Cd5Hg3S4Se4 in R3m, rhombohedral, Se_i⁰ center, 48-atom cell by B3LYP => computed largest energy gap near the Fermi level 1.280 eV, computed HOMO-LUMO gap 1.280 eV
SO3 (sulphur trioxide) in P21/c, monoclinic, Cu_S center, 1 in 8 by HSE06 => computed largest energy gap near the Fermi level 3.796 eV, computed HOMO-LUMO gap 1.208 eV, net spin magnetic moment per cell 3 μ_B, maximum atom-resolved spin moment 1.333 μ_B
Cd5ZnS4Te2 in P3m1, trigonal, V_S⁰ center (site 3 of 4), 36-atom cell by HSE06 => computed largest energy gap near the Fermi level 0.792 eV, computed HOMO-LUMO gap 0.792 eV
defect chalcopyrite HgAl2S4 by DD-r²SCANH => computed largest energy gap near the Fermi level 3.686 eV, computed HOMO-LUMO gap 3.686 eV
ZnCN2 (zinc cyanamide) in C2, monoclinic by r2SCAN => computed largest energy gap near the Fermi level 3.865 eV, computed HOMO-LUMO gap 3.865 eV [expt.: ZnCN2 (I-42d): band gap 4.32 eV (indirect gap)]
Cu2CdGeTe4 in I-42m by PBEsol => computed largest energy gap near the Fermi level 0.296 eV, computed HOMO-LUMO gap 0.000 eV
CsAgCdTe2 in I-4m2, tetragonal, Bi_Te center, 25% Bi by vdW-DF3-opt1 => computed largest energy gap near the Fermi level 0.605 eV, computed HOMO-LUMO gap 0.000 eV
CdHg2S2Se in Cmc21, orthorhombic, Te_S center, 1 in 12 by HSE06 => computed largest energy gap near the Fermi level 0.707 eV, computed HOMO-LUMO gap 0.707 eV
Fr2HCl in R-3m by HSE06 => computed largest energy gap near the Fermi level 3.807 eV, computed HOMO-LUMO gap 3.807 eV
Sr3CaS4 in Cmmm, orthorhombic by DD-RSH-CAM => computed largest energy gap near the Fermi level 4.210 eV, computed HOMO-LUMO gap 4.210 eV
La3InO6 in Cmc21, orthorhombic by DD-r²SCANH => computed largest energy gap near the Fermi level 5.273 eV, computed HOMO-LUMO gap 5.273 eV
PbCd4S3Se2 in C2/m, Cl substituting for Se, 1 in 10 by HSE06 (remark: doubtful: the k-points may have missed a band edge, or a crossing of bands) => computed largest energy gap near the Fermi level 1.189 eV, computed HOMO-LUMO gap 0.000 eV
FeGa3 (iron trigallide) in P42/mnm, tetragonal, Ru_Fe center, 1 in 8 by N12-SX => computed largest energy gap near the Fermi level 0.875 eV, computed HOMO-LUMO gap 0.875 eV
K2GeSe3 in P-1, triclinic, Ag_K center (site 1 of 2), 1 in 12 by HSE06 => computed largest energy gap near the Fermi level 2.441 eV, computed HOMO-LUMO gap 2.441 eV
CsZnAs in C2/m, monoclinic, P_As center, 1 in 12 by PBEsol0 => computed largest energy gap near the Fermi level 2.332 eV, computed HOMO-LUMO gap 2.332 eV
Sc2Se3 (scandium(III) selenide) in R-3m, rhombohedral, As_Se center (6-fold site), 1 in 21 by r2SCAN => computed largest energy gap near the Fermi level 1.278 eV, computed HOMO-LUMO gap 0.000 eV [expt.: undoped Sc2Se3 (Fddd): band gap 2.13 eV]
wurtzite-derived Mg2PN3, In_P center, 1 in 8 by HSE06 => computed largest energy gap near the Fermi level 3.031 eV, computed HOMO-LUMO gap 0.927 eV, net spin magnetic moment per cell 2 μ_B, maximum atom-resolved spin moment 0.487 μ_B [expt.: undoped Mg2PN3 (Cmc21): optical gap 5.0 eV (at an unstated temperature, by diffuse reflectance spectroscopy)]
Mg2Si2P3As in C2, Bi substituting for As, 1 in 8 by PBEsol => computed largest energy gap near the Fermi level 0.971 eV, computed HOMO-LUMO gap 0.971 eV
Ga2AlAs3 in P3m1, trigonal, Si_Al center (site 2 of 2), 1 in 6 by PBEsol => computed largest energy gap near the Fermi level 0.521 eV, computed HOMO-LUMO gap 0.000 eV
MgHfO3 (magnesium hafnate) in R-3, rhombohedral, V_Mg⁰ center, 70-atom cell by PBEsol => computed largest energy gap near the Fermi level 4.832 eV, computed HOMO-LUMO gap 0.000 eV
KNaPdS2 in Cmc21, orthorhombic by r²SCANh => computed largest energy gap near the Fermi level 2.108 eV, computed HOMO-LUMO gap 2.108 eV
K2SrBe2F8 in R-3m, rhombohedral, Ga_Be center, 1 in 8 by HSE06 => computed largest energy gap near the Fermi level 5.400 eV, computed HOMO-LUMO gap 2.159 eV, net spin magnetic moment per cell 1 μ_B
La3AgSnS7 in P63, hexagonal, P_S center (site 2 of 3), 1 in 14 by HSE06 => computed largest energy gap near the Fermi level 1.190 eV, computed HOMO-LUMO gap 1.190 eV, net spin magnetic moment per cell 1 μ_B, maximum atom-resolved spin moment 0.454 μ_B
Zn4SSe2Te in Amm2, orthorhombic by DD-RSH-CAM => computed largest energy gap near the Fermi level 1.958 eV, computed HOMO-LUMO gap 1.958 eV